| Formula | Symmetry | System | expt. | Theory | Remark | Result |
|---|---|---|---|---|---|---|
| Pb4HgSe5 | I4/mmm | - | - | DFT-LDA | - | volume 27.0 Å³/atom |
| ordered MgSn0.5Ge0.5N2 | Pc | (100) biaxial strain, ε = +1.5% | - | mBJ | - | mean electron effective mass 0.28 m_e |
| ordered Ge0.25Si0.75 | P2/m | - | Ge0.25Si0.75 (diamond-type random alloy, Fd-3m): highest zone-centre phonon = 502 cm⁻¹ (film, 300 K, Raman scattering) | GFN1-xTB (tight binding) | without LO-TO splitting | highest zone-center phonon frequency 443 cm-1 |
| NaCl-type barium sulphide | - | - | highest zone-centre phonon = 150 cm⁻¹ (infrared reflection TO mode) | r2SCAN meta-GGA | without LO-TO splitting | highest zone-center phonon frequency 148 cm-1 |
| K2PdC2 | P-3m1 | -0.75% biaxial strain in the (10-10) plane | - | DFT (PBEsol) | doubtful | mean electron effective mass 0.35 m_e |
| ordered Ca0.5Sr0.5NbO3 | P4/mmm | - | - | r2SCAN meta-GGA | - | volume 13.0 Å³/atom |
| stannous oxide (SnO) | - | 2D sheet | - | DFT (PBE) | - | lattice constant a 3.846 Å; mean distance to the nearest neighbour 2.255 Å; height between the outermost atoms 2.356 Å |
| Sn3GeSSe2Te | - | sheet | - | PBE+rVV10L | doubtful | electron affinity 3.50 eV |
| Ru4HfTaSi4 | P4/mmm | - | - | PET-OMat-S (machine-learned potential) | - | volume 15.3 Å³/atom |
| Ba2SnTiO6 | Amm2 | - | - | SevenNet-l3i5 (machine-learned potential) | - | formation energy -2.65 eV/atom |
| Li2Sr2CTe | Pmn21 | +1.6% uniaxial strain along [100] | - | DFT (PBEsol) | - | mean electron effective mass 0.21 m_e |
| rock-salt lithium fluoride | - | - | band gap = 13.6 eV (direct, at zone centre) | SCAN | - | calculated band gap 10.07 eV |
| copper monosulfide (CuS) | P4_2/mmc | - | CuS (P63/mmc): volume = 17.01 Å³/atom (diffraction) | DFT (PBEsol) | - | volume 17.4 Å³/atom |
| trirutile Ta2VO6 | - | ferromagnetic (001) sheets with alternating magnetization | Ta2VO6 (P42/mnm): a = 4.667, c = 9.129 Å (diffraction) | DFT (PBEsol) | - | lattice constant a 4.767 Å; lattice constant c 8.952 Å; density 8.308 g/cm³; mean distance to the nearest neighbour 1.998 Å |
| ordered Cd0.5Hg0.5S0.5Te0.5 | R3m | P = 1.5 GPa | - | MACE-MPA-0 (machine-learned potential) | - | lowest optical phonon at the zone centre (negative if imaginary) 20.54 cm⁻¹ |
| SnGeSiO6 | P2 | - | - | HSE06 hybrid DFT | - | calculated band gap 4.83 eV |
| graphite (C) | P63/mmc | - | highest zone-centre phonon = 1338 cm⁻¹ (polycrystal, UV Raman) | r²SCAN+rVV10 | without LO-TO splitting | highest zone-center phonon frequency 1602 cm-1 |
| nickel monoboride (NiB) | P6_3/mmc | - | NiB (Cmcm): band gap = 0 eV (metallic, no gap) | DFT (PBEsol) | - | calculated band gap 0.00 eV |
| PtAg | R-3m | fixed PtCu cell | - | DFT (PBE) | - | mean distance to the nearest neighbour 2.671 Å; mean distance from the Ag site to its 12 nearest neighbours 2.707 Å |
| ordered Mg0.5Zn0.5O | P-4m2 | (001) biaxial strain, ε = +2% | - | PBE+D4 | - | volume 12.3 Å³/atom |
| Al5N4As | I-4 | - | - | r2SCAN meta-GGA | - | lowest optical phonon at the zone centre (negative if imaginary) 208.6 cm⁻¹; mean electronic relative permittivity 5.555; long-wavelength refractive index (mean over directions) 2.357 |
| Ga5AlAs3Sb3 | R3 | - | - | PET-OMat-S (machine-learned potential) | - | elastic constant C44 24.76 GPa; Poisson's ratio (Hill average) 0.248; Vickers hardness (empirical estimate) 4.495 GPa; longitudinal speed of sound in a polycrystal 4.233 km/s; transverse speed of sound in a polycrystal 2.451 km/s; elastic Debye temperature 270.1 K |
| ordered Cd0.5Zn0.5WO4 | P2 | - | - | DFT-LDA | doubtful | mean electron effective mass 1.94 m_e |
| hafnia (HfO2) | P4_2/nmc | - | - | DFT (PBEsol) | doubtful | hole mass (harmonic mean over directions) 1.371 m_e |
| NbMoSe2Te2 | - | 2D sheet, isotropic in-plane strain of +3% | - | DFT-LDA | doubtful | work function 5.12 eV |
| palladium monosilicide (PdSi) | F-43m | - | PdSi (Pnma): volume = 14.65 Å³/atom (diffraction) | DFT (PBEsol) | - | volume 19.5 Å³/atom |
| tetragonal hafnium dihydride | - | - | - | r2SCAN meta-GGA | - | bulk modulus 158 GPa |
| Ag3Ga | Pm-3m | - | - | DFT (PBEsol) | - | lowest optical phonon at the zone centre (negative if imaginary) 92.08 cm⁻¹ |
| ordered Mo0.5W0.5Ru2Co | P-6m2 | (0001) biaxial strain, ε = +2% | - | DFT (PBE) | - | density of states within about 0.2 eV of the Fermi level 1.155 states/eV per atom; spin polarisation near the Fermi level -4.38 %; largest spin moment on one atom 1.401 μB; energy relative to the unstrained cell 15.33 meV/atom; mean in-plane stress, positive in tension 8.754 GPa |
| Li2PtGa | F-43m | - | - | DFT (PBE) | - | lowest optical phonon at the zone centre (negative if imaginary) 142.8 cm⁻¹ |
| MnNi | Amm2 | [010] axis strained uniaxially by +1% | unstrained MnNi (L1_0, P4/mmm): band gap = 0 eV (a metal, no gap) | r2SCAN meta-GGA | - | calculated band gap 0.00 eV |
| SZO (SrZrO3) | Pm-3m | P = 5 GPa | - | r2SCAN meta-GGA | - | calculated band gap 3.97 eV |